Computed values

| compound | symmetry | case | functional | remark | result | measured |
|---|---|---|---|---|---|---|
| chalcopyrite cadmium germanium arsenide | - | - | vdW-DF2 | - | shear modulus of a randomly oriented polycrystal 21.9 GPa; orientation-averaged Young's modulus 55.6 GPa; ν_iso 0.271; C11 62.0 GPa; C12 29.9 GPa; C13 31.2 GPa | shear modulus 28 GPa, Young's modulus 76.2 GPa, Poisson's ratio 0.32, C11 98 GPa (single crystal), C12 60.5 GPa (single crystal), C13 59.7 GPa (tetragonal, single crystal, 298 K) |
| LiYF4 | I41/a | - | RPBE | - | bulk modulus B 69 GPa | bulk modulus 80 GPa (equation-of-state fit to experimental data) |
| monoclinic chromium(II) sulfide | - | - | PBE+D3 | D3 may have made this false; in its own antiferromagnetic order | net magnetization 0.00 μB/atom | - |
| NaCl-type holmium nitride | - | - | r²SCAN+D3 | - | volume 14.1 A^3/atom | volume 14.47 Å³/atom (diffraction) |
| bcc potassium | - | - | vdW-DF2 | - | volume 69.2 A^3/atom | volume 72.23 Å³/atom (78 K, diffraction) |
| triniobium octabromide | R-3m, No. 166 | - | r²SCAN+D4 | - | volume 26.3 A^3/atom | volume 25.64 Å³/atom (diffraction) |
| MgNi3C | Pm-3m, No. 221 | - | optB86b-vdW | - | volume 11.0 A^3/atom | - |
| CsGdCdSe3 | Cmcm, No. 63 | - | PBE+D3 | - | volume 31.2 A^3/atom | volume 31.48 Å³/atom (153 K, diffraction) |
| zircon-type gadolinium vanadate | - | - | r²SCAN+D4 | - | formation energy -3.29 eV/atom | - |
| CdI2-type germanium diiodide | P-3m1, No. 164 | - | MS2 | - | lattice parameter a 4.232 Å; lattice parameter c 7.222 Å | a = 4.251, c = 6.828 Å (X-ray powder diffraction) |
| alpha-lithium oxide | - | - | BLYP | - | lattice parameter a 4.639 Å | a = 4.619 Å (antifluorite) |
| NaTl-type LiIn | - | - | r²SCAN+D3 | - | C33 53.8 GPa; C44 41.3 GPa; C66 41.3 GPa | C44 26.66 GPa (single crystal, 293 K, ultrasonic) |
| 1T-ZrS2 | P-3m1 | - | r²SCANh | the highest of several in any direction | zone-center LO phonon frequency 355 cm^-1 | - |
| Co2MnGe | Fm-3m, No. 225 | - | revPBE+D3 | - | formation energy -0.34 eV/atom | formation enthalpy -127 kJ/mol (give or take 0.031, at 298 K, by direct synthesis calorimetry) |
| calcium oxide | - | - | optB88-vdW | - | formation energy -3.31 eV/atom | formation enthalpy -635.09 kJ/mol |
| CeRu4P12 | Im-3, No. 204 | - | optB88-vdW | - | calculated energy gap 0.18 eV | optical gap 0.2 eV (filled skutterudite, optical) |
| Cs4Ge(P2Se6)2 | Pca21, No. 29 | - | PBE+D3 | - | formation energy -0.56 eV/atom | - |
| green phase Gd211 | - | - | DFT-PBE | - | calculated minimum direct band gap 0.94 eV | - |
| AgBiP2Se6 | R-3, No. 148 | - | r²SCANh | - | formation energy -0.26 eV/atom | - |
| jeppeite (potassium hexatitanate) | C2/m, No. 12 | - | rVV10 | - | volume 13.0 A^3/atom | volume 12.73 Å³/atom (diffraction) |
| Pd2TiIn | Fm-3m, No. 225 | - | hybrid DFT (HSE06) | - | formation energy -0.70 eV/atom | - |
| xenotime holmium phosphate | - | - | LAK | - | bulk modulus B 154 GPa | bulk modulus 152 GPa (zircon, single crystal, 300 K, high-pressure single-crystal XRD) |
| CsLu7Se11 | Cmce, No. 64 | - | DFT-PBEsol | - | lattice parameter a 15.740 Å; unit-cell parameter b 13.725 Å; lattice parameter c 19.357 Å | a = 15.849, b = 13.858, c = 19.509 Å (293 K, diffraction, on the paper's own axes) |
| eulytite (bismuth orthosilicate) | - | - | MS2 | - | shear modulus of a randomly oriented polycrystal 54.1 GPa; orientation-averaged Young's modulus 127 GPa; ν_iso 0.172; C11 141 GPa; C12 26.1 GPa; C13 26.1 GPa | - |
| chromium germanium carbide MAX phase | P63/mmc, No. 194 | - | DFT (r2SCAN) | - | lattice parameter a 3.026 Å; lattice parameter c 12.041 Å | a = 2.954, c = 12.08 Å (MAX phase) |
| defect stannite HgIn2Te4 | - | on the r2SCAN+rVV10 structure | CAM-B3LYP | - | calculated minimum direct band gap 3.42 eV | band gap 0.9 eV (defect stannite, single crystal, 300 K, direct, E perpendicular to c, electroreflectance) |
| perovskite samarium scandate | - | - | revTPSS | - | C33 282 GPa; C44 84.5 GPa; C66 104 GPa | - |
| beta-iron monoboride | Pnma, No. 62 | - | r²SCAN+D4 | - | Fe spin moment 2.16 Bohr magnetons | ordered moment 1.1 μB (for Fe, 4 K, magnetisation) |
| D03 Fe3Ga | Fm-3m | - | PBE+D3 | - | volume 11.6 A^3/atom | Fe3Ga (Pm-3m): volume 12.67 Å³/atom (diffraction) |
| rutile ruthenium dioxide | - | - | hybrid DFT (HSE06) | - | lattice parameter a 4.497 Å; lattice parameter c 3.096 Å | a = 4.51, c = 3.11 Å (tetragonal) |
| SnP2S6 | R3, No. 146 | - | DFT (r2SCAN) | - | volume 24.0 A^3/atom | - |
| Ba2BiInS5 | Cmc21, No. 36 | - | optB88-vdW | - | volume 27.5 A^3/atom | volume 27.36 Å³/atom (293 K, diffraction) |